Computed values

SevenNet-0 (machine-learned potential) run on Hf2TaC3 (hafnium tantalum carbide) in I4/mmm finished: atomic volume = 12.0 Å³/atom
PET-OMat-S+D3(BJ) (machine-learned potential) run on Bi2Sb2Se3Te3 in Cm finished: atomic volume = 30.0 Å³/atom
PBEsol run on CaAgP (calcium silver phosphide) in P-62m finished: atomic volume = 19.1 Å³/atom [experiment: volume = 19.93 Å³/atom (diffraction)]
PBEsol run on MgTiO3 (magnesium titanium oxide) in C2/m finished: atomic volume = 10.4 Å³/atom [experiment: MgTiO3 (R-3): volume = 10.25 Å³/atom (diffraction)]
PBE run on SnGe2Si21 in Cmm2 finished: atomic volume = 22.4 Å³/atom
AM05 run on BaSrZrTiO6 in Pm finished: atomic volume = 13.3 Å³/atom
PBEsol run on CdHgTe2 in P3m1 finished: atomic volume = 34.4 Å³/atom
PET-OMat-S (machine-learned potential) run on PdNi2Si6 (palladium nickel silicide) in Fmmm finished: atomic volume = 14.3 Å³/atom
PET-OMat-S (machine-learned potential) run on PtPd2NiGe4 (platinum palladium nickel germanide) in Pm finished: atomic volume = 16.0 Å³/atom
PET-OMAD-S (machine-learned potential) run on HfZr2Ti3N6 (hafnium zirconium titanium nitride) in C2/m finished: atomic volume = 10.6 Å³/atom
PBE run on Zn4TeSe2O in P-42m finished: atomic volume = 21.7 Å³/atom
PBE run on ordered BeSe0.75S0.25 in P-43m finished: atomic volume = 16.6 Å³/atom
LDA run on PdCo2Si6 (palladium cobalt silicide) in P-3m1 finished: atomic volume = 13.3 Å³/atom
SevenNet-0 (machine-learned potential) run on SnPb3S4 (tin lead sulfide) in Pm-3m finished: atomic volume = 26.5 Å³/atom
MACE-MPA-0+D3(BJ) (machine-learned potential) run on ordered Hf0.5Zr0.5O2 in Cmmm finished: atomic volume = 12.9 Å³/atom
PBEsol run on Sc4InAl3N8 in P2/m finished: atomic volume = 10.4 Å³/atom